First-principles data

DFT-PBE gives Ni$_{3}$K$_{2}$Te$_{4}$ (R-3m, no. 166) a density of 4.62 g/cm³, an energy above competing phases of 31 meV/atom and a cohesive energy of 3.29 eV/atom. DFT (r2SCAN) predicts that VNiKO$_{4}$ (Pna2$_{1}$, no. 33) has a largest atomic moment of 1.57 μB, a magnetisation of 0.00 T and a lead of parallel spins over the best other order of -20 meV per magnetic atom. r²SCAN+rVV10 predicts that beta-CuRbC$_{2}$ has a density of 2.96 g/cm³, an energy above competing phases of 306 meV/atom and a cohesive energy of 4.82 eV/atom. DFT (r2SCAN) predicts that Na$_{2}$RbH$_{3}$ (Immm, no. 71) has a magnetic moment of 0.00 μB/atom. r²SCAN+U predicts that cubic SrTiO3 (Pm-3m) has a magnetic moment of 0.00 μB/atom. DFT (r2SCAN) gives PbTl$_{4}$Pd$_{15}$ (P4/mmm, no. 123) a volume of 16.6 Å³/atom. DFT (r2SCAN) gives Hg$_{4}$YNaO$_{4}$ (C2/c, no. 15) a density of 9.10 g/cm³ and a cohesive energy of 3.24 eV/atom. DFT (r2SCAN) predicts that SnMn$_{2}$Ba$_{2}$P$_{4}$ (P-4m2, no. 115) has a magnetic moment of 0.00 μB/atom. r²SCAN+rVV10 predicts that CdNiC$_{2}$N$_{2}$ (P31m, no. 157) has a calculated least direct gap of 0.46 eV. r²SCAN+rVV10 gives PbTlF$_{3}$ (P4/nmm, no. 129) a bulk modulus of 32 GPa. Experiment gives CuFeS2 (chalcopyrite, I-42d) an ordered moment of 3.9 μB (for Fe). DFT (r2SCAN) gives copper iron disulfide (CuFeS$_{2}$) (Pmc2$_{1}$, no. 26) a largest atomic moment of 3.36 μB, a magnetisation of 0.00 T and a lead of parallel spins over the best other order of -415 meV per magnetic atom. r²SCAN+U gives CrNbF6 (P-1) a density of 3.72 g/cm³. DFT-PBE gives VTa$_{4}$Ge$_{3}$B (Cmcm, no. 63) a density of 12.30 g/cm³, a cohesive energy of 6.56 eV/atom and a states at Fermi level of 0.55 per eV per atom. In experiments on BaZnO2 (P3121), the volume is 17.00 Å³/atom (diffraction). r²SCAN+U gives barium zinc oxide (BaZnO$_{2}$) (C2/c, no. 15) (NSP calculation) a volume of 16.6 Å³/atom. hybrid DFT (HSE06) gives GaAgTl$_{2}$F$_{6}$ (R-3m, no. 166) a calculated least direct gap of 4.97 eV. DFT-PBE gives niobium diantimonide (NbSb$_{2}$) (C2/m, no. 12) a bulk modulus of 96 GPa.